DFT results

Within SevenNet-0 (machine-learned potential), monoclinic Au2ScLuO6 [P2/m, monoclinic] is found to have a cell volume per atom of 13.7 Å³/atom.

cubic CuAgSb [F-43m, cubic] (-4.5% biaxial strain in the (001) plane) was studied in HSE06, where its cell volume per atom equals 19.5 Å³/atom.

Within HISS, thortveitite-type In2Ge2O7 [C2/m, monoclinic] is found to have a cell volume per atom of 12.7 Å³/atom. Experimentally, In2Ge2O7 (C2/m) has a volume of 12.73 Å³/atom (300 K, diffraction).

orthorhombic In2Rh [Cmc21, orthorhombic] was studied in HSE06, where its cell volume per atom equals 22.0 Å³/atom.